Computed values

We ran DD-r2SCANH on KMg<sub>4</sub>Sb<sub>3</sub> (potassium magnesium antimonide) [R-3m] and found that its calculated direct band gap is 1.785 eV.

Measurements on unstrained Cd0.5Zn0.5Se (alloy, F-43m) find a band gap of 2.1 eV (experimental value quoted from Adachi's 2009 compilation). We ran r2SCAN0 on ordered Cd<sub>0.5</sub>Zn<sub>0.5</sub>Se [P-4m2] (-1% biaxial strain parallel to (001)) and found that its calculated direct band gap is 2.755 eV.

When RbN<sub>3</sub> (rubidium nitride) [R-3m] (same cell size and shape as KN<sub>3</sub>) is calculated with SCAN0, the calculated direct band gap is 6.738 eV.

When Al1 B2 N3 [P6<sub>3</sub>mc] (-1.5% equibiaxial strain in (0001), other strain components zero) is calculated with DD-RSH-CAM, the calculated direct band gap is 7.346 eV.

We ran DFT (PBEsol) on Al2 Ga1 N1 P2 [P3m1] (+1% biaxial strain parallel to (0001)) (remark: doubtful: the gap is so narrow that the bands may be crossed or inverted) and found that its calculated direct band gap is 0.092 eV.

When Li<sub>2</sub>AgBiBr<sub>6</sub> (lithium silver bismuth bromide) [R3] (+3% equibiaxial strain in (0001), other strain components zero) is calculated with HSE06 hybrid DFT, the calculated direct band gap is 3.997 eV.

When TiSnO4 [Cmmm] (on the lattice of HfSnO4) is calculated with DD-RSH-CAM, the calculated direct band gap is 3.823 eV.

When CdS (P63mc) is measured, the band gap is 2.4 eV (bulk). We ran r2SCAN meta-GGA on wurtzite CdS [P6<sub>3</sub>mc] and found that its calculated direct band gap is 1.633 eV.